DFT results

crystal & space group & case & method & remark & result & lab value \\
\hline
Cd2Sn2P3Sb & C2 & - & LDA & - & theoretical minimum direct band gap 0.159 eV & - \\
orthorhombic AlGa6AsSb6 & Imm2 & uniaxially strained by -0.5% along [100] & HISS+SOC & - & theoretical minimum direct band gap 1.180 eV; strain energy per atom 0.226 meV per atom; uniaxial stress (tension positive) -0.529 GPa & - \\
cubic TlIrZrMg & F-43m & - & SCAN & - & theoretical minimum direct band gap 1.394 eV & - \\
rhombohedral Al6BAs7 & R3m & - & r2SCAN+D3(BJ)-ATM & - & theoretical minimum direct band gap 0.646 eV & - \\
rhombohedral NbLu2LiO6 & R3 & with the lattice vectors of LiSc2NbO6 & mTASK & - & theoretical minimum direct band gap 5.050 eV & - \\
rhombohedral Cd3ZnTe4 & R3m & - & r2SCAN0 & - & theoretical minimum direct band gap 2.507 eV & - \\
tetragonal Ag2SrSe2 & I4/mmm & - & PBE0 & - & theoretical minimum direct band gap 1.917 eV & - \\
bct silicon & I4/mmm & under 2 GPa pressure & GW (G₀W₀@r2SCAN) & - & theoretical minimum direct band gap 0.979 eV & Si (Fd-3m) at ambient pressure: smallest direct gap = 3.48 eV \\
monoclinic Ag2SiSe3 & P21/c & - & HSE06 & - & theoretical minimum direct band gap 1.826 eV & - \\
tetragonal Ca4S3Se & P4/mmm & under 0.5 GPa pressure & PBE0-1/3 & - & theoretical minimum direct band gap 4.532 eV & - \\
In2S3 & R-3c & +1.5% shear strain between [0001] and [1-100] & GW (G₀W₀@LDA) & - & theoretical minimum direct band gap 1.411 eV & unstrained In2S3 (β, I41/amd): smallest direct gap = 2.03 eV (300 K, optical) \\
hexagonal BaO (barium oxide) & P63/m & - & DD-r2SCANH & - & theoretical minimum direct band gap 3.951 eV & BaO (NaCl type, Fm-3m): smallest direct gap = 3.98 eV (single crystal, 2 K, direct gap at X point) \\
CsH2N & Cm & -1% biaxial strain in the (100) plane & HSE06 & - & theoretical minimum direct band gap 3.187 eV; strain energy per atom 0.401 meV per atom; mean in-plane stress σ∥ (positive = tensile) -0.201 GPa & - \\
trigonal Mg2SnO4 (magnesium orthostannate) & P-3m1 & - & DD-r2SCANH & - & theoretical minimum direct band gap 5.195 eV & - \\
trigonal PtSn3S6Se2 & P3m1 & +2.4% strain along [11-20], no Poisson relaxation & HSE12 & - & theoretical minimum direct band gap 2.250 eV & - \\
wurtzite BP & P63mc & - & vdW-DF3-opt2 & - & theoretical minimum direct band gap 2.778 eV & BP (F-43m): smallest direct gap = 4.25 eV (film, photo- and electroreflectance) \\
tetragonal AlHg2AgTe4 & I-42m & under 3 GPa pressure & evGW0@r2SCAN & - & theoretical minimum direct band gap 1.146 eV & - \\
Cd4Mg2Se3STe2 & C2 & - & HSE06 & - & theoretical minimum direct band gap 1.776 eV & - \\
NaSrTlCl6 & P312 & - & HSE06 & - & theoretical minimum direct band gap 3.409 eV & - \\
monoclinic AlInLi2S2Se2 & C2 & - & MVS & - & theoretical minimum direct band gap 3.769 eV & - \\
tetragonal Ca2Rb2H4ClF & I4/mmm & - & HSE06 & - & theoretical minimum direct band gap 4.152 eV & - \\
rhombohedral SrBaCsO6I & R3 & - & LDA & - & theoretical minimum direct band gap 2.294 eV & - \\
CdHg4SSe4 & Imm2 & - & r2SCAN0 & - & theoretical minimum direct band gap 0.802 eV & - \\
monoclinic GaAlIn4P2As4 & Cm & under biaxial strain of +0.75% in the (001) plane & PBEsol & doubtful: the gap is so narrow that the bands may be crossed or inverted & theoretical minimum direct band gap 0.067 eV & - \\
tetragonal MgCaPH & P4/nmm & - & rMGGAC & - & theoretical minimum direct band gap 2.206 eV & - \\
tetragonal ZnCdTl2F6 & P4/mmm & under 8 GPa pressure & LDA & - & theoretical minimum direct band gap 3.776 eV & - \\
MgCdZn2O4 & Cmmm & +0.75% shear strain between [010] and [001] & N12 & - & theoretical minimum direct band gap 1.301 eV & - \\
cubic NbInF6 & Fm-3m & - & RS-DDH & - & theoretical minimum direct band gap 6.504 eV & - \\
scheelite-type yttrium orthovanadate & - & +2% strain along [001], no Poisson relaxation & PBE0 & - & theoretical minimum direct band gap 5.155 eV & unstrained YVO4 (I41/amd): optical gap = 4.0 eV (absorption edge, approximate) \\
In4GaP3As2 & R3m & -1.5% uniaxial strain along [11-20] & HSE06 & - & theoretical minimum direct band gap 0.662 eV & - \\
InVO4 & P2/c & on the lattice of InTaO4 & evGW0@r2SCAN & - & theoretical minimum direct band gap 3.155 eV & - \\
tetragonal BeBa3N2Se & P4/mmm & - & HISS+SOC & - & theoretical minimum direct band gap 1.082 eV; hole conductivity effective mass (directional harmonic mean) 0.779 m0 & - \\